DFT results

r2SCAN predicts that the (10-10) face of Mo3InSe3 (space group No. 176) (remark: on (10−10), next to In and Mo) has a dissociative adsorption barrier of gas-phase H2 (r2SCAN) of 1.888 eV, an energy of dissociatively adsorbed H2 with adjacent fragments, using the r²SCAN functional of 1.89 eV and a transition-state energy E_TS for dissociative adsorption of H2 (r²SCAN) of 1.89 eV.
r²SCAN+rVV10 predicts that the (221) face of In32SiP31 (space group No. 215) has a surface formation energy of 1.05 J m⁻².
r2SCAN predicts that the neutral N vacancy in GaV4N2 (space group No. 63) (at the N-rich extreme) has a defect formation energy of 2.98 eV.
r2SCAN predicts that TiCaN2 (space group No. 129) has a net spin moment of 0.00 μB/atom.
r²SCAN+rVV10 gives AuSbTe (space group No. 15) a net spin moment of 0.00 μB/atom.
r²SCAN+rVV10 gives In3SbSe2 (space group No. 139) a surface energy of the most stable facet and termination of 0.42 J m⁻² and a work function Φ for the most stable facet and termination of 4.24 eV.
r²SCAN+rVV10 predicts that IrLu2 (space group No. 62) has a volume of 22.2 Å³/atom.
r2SCAN gives Zr32BN40 (space group No. 8) (spin polarization neglected) a theoretical bandgap energy of 0.00 eV.
r2SCAN predicts that the (112) surface of Ag5Au4Zn2 (space group C2/m) has a surface formation energy of 0.94 J m⁻².
r2SCAN gives the (013) face of InPd2 (space group No. 62) a surface formation energy of 1.22 J m⁻².
PBEsol gives SnTi2CaO6 (space group No. 31) a net spin moment of 0.00 μB/atom.
r2SCAN gives Pr2IrSi2 (space group C2/m) (remark: 4f moments left out) a net spin moment of 0.00 μB/atom.
r2SCAN predicts that the (001) face of NiHfSi2 (space group No. 129) (spin polarization neglected) has a surface formation energy of 1.84 J m⁻².
DD-r²SCANH with spin-orbit coupling gives Ta2O5 (space group Pmmn) a DD-r²SCANH direct–fundamental gap difference E_g,dir − E_g of 0.63 eV.
r2SCAN predicts that Nb5ZrC6 (space group No. 12) has a DFT-r2SCAN adsorption energy of atomic hydrogen of 0.17 eV, a DFT-r2SCAN adsorption energy of atomic chlorine of -1.59 eV and a r²SCAN adsorption energy difference ΔE_H* − ΔE_Cl* of 1.76 eV.
r²SCAN+rVV10 gives Ag3CsTe2 (space group No. 12) a net spin moment of 0.00 μB/atom.
r²SCAN+rVV10 predicts that a neutral Mg vacancy in K2MgTe2 (space group Ibam) has a vacancy-induced change in total magnetic moment of 0.00 μB.
r2SCAN predicts that Tc3Si (space group No. 71) has a formation energy of the most stable exchange antisite pair of 0.64 eV.
r2SCAN predicts that the (10-12) surface of YHgIn (space group P63mc) has a r2SCAN molecular adsorption energy of CH4 of -0.27 eV.
HSE06 gives ZnCd2S3 (space group No. 36) a theoretical minimum direct energy gap of 2.54 eV.
r2SCAN gives Mn6Sr7O19 (space group No. 12) a ΔE_f of -2.66 eV atom⁻¹.
r2SCAN gives MnZrGe (space group No. 62) a volume of 17.1 Å³/atom.
PBEsol gives the (101) face of SnLaO (space group No. 129) an E_vac − E_F of 3.29 eV.
r²SCAN+U predicts that V4TlO10 (space group No. 12) has a volume of 13.6 Å³/atom.
r2SCAN gives Al15MoC8 (space group No. 156) a volume of 13.2 Å³/atom.
r²SCANh predicts that wurtsalt ZnZrN2 (space group P3m1) (elements: metals) has a formation energy of the most stable exchange antisite pair of 1.33 eV.
Experimentally, Li3Ni2SbO6 (C2/m) has a volume of 9.40 Å³/atom (298 K, diffraction). r²SCAN+U predicts that Li3Ni2SbO6 (space group C2/m) has a volume of 9.4 Å³/atom.
Boltzmann equation in PET-MAD, on a structure that the potential relaxed and DFT didn't predicts that CuIn2AsTe2 (space group I-4m2) (temperature: 300) (remark: without scattering by electrons) has a b-axis lattice thermal conductivity at 300 K (machine-learned interatomic potential, phonon BTE) of 9.70 W m-1 K-1 and a c-axis κ_lat at 300 K from Boltzmann transport with a machine-learned force field of 7.74 W m-1 K-1.
HSE06+D3 gives ZrK2I6 (space group No. 148) a ΔE_f of -1.33 eV atom⁻¹.
r2SCAN gives Ga16Co47Nb (space group No. 42) a shear modulus μ of 88 GPa and a Young's modulus of 228 GPa.
r²SCAN+rVV10 predicts that the (130) face of Zr3As (space group No. 86) has a surface formation energy of 2.06 J m⁻².
the study of adsorption in the RPA (on RPBE's orbitals and r²SCAN+rVV10's structures) gives the (010) surface of Ag2CdSiTeS3 (space group Cm) (sites: 1) an E_ads^RPA(CO) of -0.17 eV.